With DFT (r2SCAN), we obtain for rhombohedral C5Ti2WZr2 in R-3m (pressure: 16 GPa) a cell length a of 3.115 angstrom, a length of lattice vector c of 76.40 angstrom, a density of 8.101 g/cm³, an average nearest-neighbor distance ⟨dNN⟩ of 2.180 angstrom, a shortest W–neighbor distance in the first coordination shell of 2.160 angstrom and a distance from W to its farthest first-shell neighbor of 2.168 angstrom.
With DFT (PBEsol), we obtain for rhombohedral Co5Ni2Pd in R3m (pressure: 5 GPa) a cell length a of 2.493 angstrom, a length of lattice vector c of 48.30 angstrom, a density of 9.938 g/cm³, an average nearest-neighbor distance ⟨dNN⟩ of 2.433 angstrom, a shortest Co–neighbor distance in the first coordination shell of 2.409 angstrom and a distance from Co to its farthest first-shell neighbor of 2.612 angstrom.
With r2SCAN+D3(BJ), we obtain for triclinic C7H7Cl2CuN7 in P-1 a cell length a of 6.971 angstrom, a length of lattice vector b of 8.128 angstrom, a length of lattice vector c of 10.60 angstrom, a density of 1.904 g/cm³, an average nearest-neighbor distance ⟨dNN⟩ of 1.274 angstrom and a shortest Cl–neighbor distance in the first coordination shell of 2.208 angstrom.
Calculations on tetragonal Al8Fe4Hf in I4/mmm (pressure: 10 GPa) with DFT (PBEsol) yield a cell length a of 8.324 angstrom, a length of lattice vector c of 4.825 angstrom, a density of 6.136 g/cm³, an average nearest-neighbor distance ⟨dNN⟩ of 2.479 angstrom, a shortest Al–neighbor distance in the first coordination shell of 2.422 angstrom and a distance from Al to its farthest first-shell neighbor of 3.068 angstrom.
Calculations on tetragonal Fe10LuP2 in P4/nmm with DFT (PBE) yield a cell length a of 8.215 angstrom and a length of lattice vector c of 4.657 angstrom.
With DFT (r2SCAN), we obtain for tetragonal C9Si2Sn in P-4m2 a cell length a of 2.852 angstrom, a length of lattice vector c of 12.78 angstrom, a density of 4.520 g/cm³, an average nearest-neighbor distance ⟨dNN⟩ of 1.732 angstrom, a shortest C–neighbor distance in the first coordination shell of 1.637 angstrom and a distance from C to its farthest first-shell neighbor of 1.837 angstrom.
Calculations on hexagonal CCdFO3Rb in P-6m2 with DFT (r2SCAN) yield a cell length a of 5.095 angstrom, a length of lattice vector c of 4.571 angstrom, a density of 4.474 g/cm³ and an average nearest-neighbor distance ⟨dNN⟩ of 1.792 angstrom. In experiments on it, a = 5.21 Å (hexagonal KCaCO3F-type, 300 K, powder XRD).
Calculations on monoclinic Ge2SeSn2Te3 in Pm (ε_[010] = -1.6%, uniaxial) with r2SCAN+rVV10 yield a cell length a of 4.764 angstrom, a length of lattice vector b of 4.127 angstrom, a length of lattice vector c of 11.84 angstrom, a density of 6.025 g/cm³, an average nearest-neighbor distance ⟨dNN⟩ of 2.719 angstrom and a shortest Ge–neighbor distance in the first coordination shell of 2.517 angstrom.
With DFT (r2SCAN), we obtain for NbWMo2Si2Ge6 in Imm2 a cell length a of 4.678 angstrom, a length of lattice vector b of 9.355 angstrom, a length of lattice vector c of 8.184 angstrom, a density of 8.908 g/cm³ and an average nearest-neighbor distance ⟨dNN⟩ of 2.669 angstrom.
With DFT (PBEsol), we obtain for tetragonal MoPd9Ta2 in P4/mmm (ε_biax = +2.4% in the (001) plane) a cell length a of 4.010 angstrom, a length of lattice vector c of 11.40 angstrom, a density of 12.83 g/cm³, an average nearest-neighbor distance ⟨dNN⟩ of 2.724 angstrom, a shortest Pd–neighbor distance in the first coordination shell of 2.688 angstrom and a distance from Pd to its farthest first-shell neighbor of 2.836 angstrom.
With DFT (PBEsol), we obtain for Ga2O3 in P63/mmc a cell length a of 3.156 angstrom, a length of lattice vector c of 11.89 angstrom, a density of 6.069 g/cm³ and an average nearest-neighbor distance ⟨dNN⟩ of 1.946 angstrom. Measurements on Ga2O3 (hexagonal) find a density of 6440 kg/m³.
With DFT (r2SCAN), we obtain for rhombohedral C2Sc3 in R-3m (pressure: 10 GPa) a cell length a of 3.281 angstrom, a length of lattice vector c of 24.33 angstrom, a density of 3.491 g/cm³, an average nearest-neighbor distance ⟨dNN⟩ of 2.203 angstrom, a shortest C–neighbor distance in the first coordination shell of 2.161 angstrom and a distance from C to its farthest first-shell neighbor of 2.370 angstrom.
Calculations on trigonal S2Se8Sn3Ta2 in P3m1 with r2SCAN+rVV10 yield a cell length a of 3.673 angstrom, a length of lattice vector c of 30.99 angstrom, a density of 6.485 g/cm³ and an average nearest-neighbor distance ⟨dNN⟩ of 2.630 angstrom.
Calculations on tetragonal Br4Cl2Cs2Ir in I4/mmm with DFT (r2SCAN) yield a cell length a of 7.355 angstrom, a length of lattice vector c of 10.98 angstrom, a density of 4.742 g/cm³ and an average nearest-neighbor distance ⟨dNN⟩ of 2.712 angstrom.
With hybrid DFT (HSE06), we obtain for chalcopyrite GeP2Zn in I-42d (ε_[110] = +2%, uniaxial) a cell length a of 5.526 angstrom, a length of lattice vector c of 10.64 angstrom, a density of 4.089 g/cm³, an average nearest-neighbor distance ⟨dNN⟩ of 2.343 angstrom, a shortest Zn–neighbor distance in the first coordination shell of 2.382 angstrom and a distance from Zn to its farthest first-shell neighbor of 2.401 angstrom. In experiments on unstrained GeP2Zn (I-42d), a = 5.465 Å and the density is 4.162 g/cm³ (single crystal).
With DFT (r2SCAN), we obtain for ZrNb3Si2 in Fmm2 (+1% biaxial strain in the (010) plane) a cell length a of 5.206 angstrom, a length of lattice vector b of 8.907 angstrom, a length of lattice vector c of 8.881 angstrom, a density of 6.873 g/cm³, an average nearest-neighbor distance ⟨dNN⟩ of 2.660 angstrom and a shortest Nb–neighbor distance in the first coordination shell of 2.675 angstrom.
With DFT (PBEsol), we obtain for rhombohedral AsSe3Tl3 in R3m a cell length a of 9.785 angstrom, a length of lattice vector c of 7.052 angstrom, a density of 7.880 g/cm³, an average nearest-neighbor distance ⟨dNN⟩ of 2.719 angstrom, a shortest Se–neighbor distance in the first coordination shell of 2.415 angstrom and a distance from Se to its farthest first-shell neighbor of 2.415 angstrom. In the lab, it shows a = 9.87, c = 7.094 Å (single crystal, single-crystal X-ray diffraction) and a density of 7.7 g/cm³.
With hybrid DFT (HSE06), we obtain for monoclinic As3Cs2Mg2P3Zn6 in C2 (C2 ordering, 73% unlike pairs) a cell length a of 8.328 angstrom, a length of lattice vector b of 21.26 angstrom, a length of lattice vector c of 5.947 angstrom, a density of 4.520 g/cm³, an average nearest-neighbor distance ⟨dNN⟩ of 2.631 angstrom and a lattice parameter β (conventional cell) of 134.4 degrees.
Calculations on Li2CdSiS2Se2 in Cc (-0.75% biaxial strain in the (001) plane) with DFT (r2SCAN) yield a cell length a of 11.15 angstrom, a length of lattice vector b of 7.878 angstrom, a length of lattice vector c of 7.975 angstrom, a density of 3.568 g/cm³, an average nearest-neighbor distance ⟨dNN⟩ of 2.291 angstrom and a shortest Li–neighbor distance in the first coordination shell of 2.366 angstrom.
Calculations on monoclinic CdNb2O6 in C2/m (ε_biax = -2.4% in the (001) plane) with DFT (r2SCAN) yield a cell length a of 9.755 angstrom, a length of lattice vector b of 3.696 angstrom, a length of lattice vector c of 7.163 angstrom, a density of 5.553 g/cm³, an average nearest-neighbor distance ⟨dNN⟩ of 1.899 angstrom and a shortest Cd–neighbor distance in the first coordination shell of 2.265 angstrom. Measurements on unstrained CdNb2O6 (Pbcn) find a density of 5.93 g/cm³ (single crystal, 290 K).
Calculations on AlB2-type B2Ta in P6/mmm (ε_[0001] = -1%, uniaxial) with DFT (r2SCAN) yield a cell length a of 3.103 angstrom, a length of lattice vector c of 3.275 angstrom, a density of 12.32 g/cm³, an average nearest-neighbor distance ⟨dNN⟩ of 2.003 angstrom, a shortest Ta–neighbor distance in the first coordination shell of 2.427 angstrom and a distance from Ta to its farthest first-shell neighbor of 2.427 angstrom. Experiment gives unstrained B2Ta (P6/mmm) a density of 12.6 g/cm³ (298 K). Experiment gives unstrained B2Ta (hexagonal, P6/mmm) a = 3.088, c = 3.226 Å.
Calculations on tetragonal Pb4S2SnTe3 in I4mm (ε_biax = +1.6% in the (001) plane) with hybrid DFT (HSE06) yield a cell length a of 4.528 angstrom, a length of lattice vector c of 31.47 angstrom, a density of 7.178 g/cm³, an average nearest-neighbor distance ⟨dNN⟩ of 2.951 angstrom, a shortest Te–neighbor distance in the first coordination shell of 3.080 angstrom and a distance from Te to its farthest first-shell neighbor of 3.611 angstrom.
With DFT (r2SCAN), we obtain for tetragonal MoNb6Pd in I4/mmm (ε_biax = -0.5% in the (110) plane) a cell length a of 4.597 angstrom, a length of lattice vector c of 13.03 angstrom, a density of 9.162 g/cm³, an average nearest-neighbor distance ⟨dNN⟩ of 2.807 angstrom, a shortest Pd–neighbor distance in the first coordination shell of 2.806 angstrom and a distance from Pd to its farthest first-shell neighbor of 2.806 angstrom.
Calculations on tetragonal Co3Ni4W in I4/mmm with DFT (PBEsol) yield a cell length a of 3.486 angstrom, a length of lattice vector c of 14.38 angstrom, a density of 11.31 g/cm³ and an average nearest-neighbor distance ⟨dNN⟩ of 2.449 angstrom.